Crystal	Space group	System	Theory	Remark	Result	experiment
hexagonal ZnYSb	P6$_{3}$/mmc	-	HSE06	doubtful: it includes the strain energy of another functional's geometry	formation energy -0.66 eV per atom	-
monoclinic ordered La$_{4}$BiTe$_{2}$Se$_{0.5}$S$_{0.5}$	C2/m	-	HSE06	-	density of states within about 0.4 eV of the Fermi level 0.402 states/eV per atom	-
tetragonal Mo$_{2}$PbBaO$_{8}$	I$\bar{4}$	-	PBEsol	-	electron effective mass 1.29 electron masses	-
A15 V3Sn	Pm-3n	-	PBEsol	-	density of states within about 0.2 eV of the Fermi level 1.599 states/eV per atom; shear modulus (Hill average) 10.06 GPa; Young's modulus (Hill average) 29.63 GPa; elastic constant C11 218.4 GPa; elastic constant C12 159.1 GPa; elastic constant C44 3.88 GPa	-
gamma-gallium(II) selenide	-	+0.8% [1$\bar{1}$00] uniaxial strain	r2SCAN+D3(BJ)	-	volume 24.6 Å³ per atom	unstrained GaSe (P63/mmc): volume 24.13 Å³/atom (diffraction)
InSiTe3	P-31m	+0.5% biaxial strain in the (0001) plane	vdW-DF2	-	volume 36.1 Å³ per atom	-
orthorhombic GaIn$_{2}$P$_{2}$As	Immm	at 5 GPa	PBEsol	doubtful	extinction coefficient at 589 nm 3.062	-
tetragonal Ir$_{2}$NpSi$_{2}$	P4/nmm	+2.25% [001] uniaxial strain	MS-PBEl	not the ground state	volume 16.6 Å³ per atom	-